DFT-LDA run on lithium thioindate (LiInS2) in P3m1 finished: bulk modulus B = 42 GPa
MACE-MPA-0+D3(BJ) (machine-learned potential) run on Ag2 Bi2 O3 S1 in Imm2 finished: mean atomic volume = 18.1 Å³ per atom
DFT-LDA run on fluorite iridium oxide (remark: doubtful: it includes the strain energy of another functional's geometry) finished: E − E_rutile = 440.0 meV per atom
TPSS run on cubic magnesium silicide finished: lowest zone-centre optic mode frequency (negative when imaginary) = 257.0 1/cm
PBE+D3(BJ) run on In2PAs in P-4m2, +2% uniaxial strain along [100] finished: E_strained − E_unstrained = 2.491 meV per atom, applied uniaxial stress (σ > 0 for tension) = 1.453 GPa
DFT-LDA run on ordered Cd0.1Zn0.9 in Amm2, (001)-plane biaxial strain: +1.5% (remark: doubtful: the k-mesh, or the interpolation on it, may be too coarse) finished: DOS within ~0.2 eV of EF = 0.271 states/eV per atom
DFT-LDA run on Li3 P1 S3 Se1 in Amm2 (remark: doubtful: it includes the strain energy of another functional's geometry) finished: energy relative to the ordered Cm structure = 2.517 meV per atom
revPBE run on CsCuF2 in R-3m finished: calculated direct band gap = 0.648 eV
optB88-vdW run on LaAlO3 in Imma finished: mean atomic volume = 11.2 Å³ per atom; vs experiment: LaAlO3 (Pm-3m): volume 11.11 Å³/atom (diffraction)
HSE06 hybrid DFT run on Hf1 S2 Se2 Sn1, freestanding sheet (remark: doubtful: the step to a band edge, which was taken from another method's bands, may not hold here) finished: calculated direct band gap = 1.050 eV
SevenNet-0 (machine-learned potential) run on NiZnInSn in P3m1 finished: elastic stiffness coefficient c44 = 22.56 GPa, Poisson's ratio from the Hill-averaged bulk and shear moduli = 0.389, longitudinal sound velocity vl (polycrystalline) = 3.616 km s⁻¹, transverse elastic wave velocity in the polycrystal = 1.544 km s⁻¹, Debye temperature (elastic) = 193.1 K
DFT (PBE) run on Ge1 Mn1 Pt1 Si1 in P2_1 (remark: doubtful) finished: avg. NN distance rNN = 2.393 angstrom
AM05 run on gamma-TiAl in P4/mmm finished: DOS within ~0.2 eV of EF = 0.930 states/eV per atom, mean Fermi speed = 3.620 10⁵ m/s
DFT (PBEsol) run on InGaPSb in R3m finished: mean atomic volume = 27.1 Å³ per atom
DFT (PBEsol) run on F1 H3 Na4 in Pm-3m, uniaxially strained by -0.5% along [110] finished: ρ = 1.776 g cm⁻³, avg. NN distance rNN = 2.368 angstrom, distance from hydrogen to the closest atom in its first coordination shell = 2.368 angstrom, longest H bond length in the first coordination shell = 2.375 angstrom, average strain perpendicular to the loading direction = 0.098 %
PBE+D3(BJ) run on 1T-platinum diselenide finished: a-axis lattice constant = 3.773 angstrom, lattice parameter c = 4.810 angstrom, ρ = 9.885 g cm⁻³, avg. NN distance rNN = 2.526 angstrom, shortest Pt–X distance (X any atom) = 2.526 angstrom; vs experiment: a = 3.75, c = 5.06 Å (hexagonal), density 9.53 g/cm³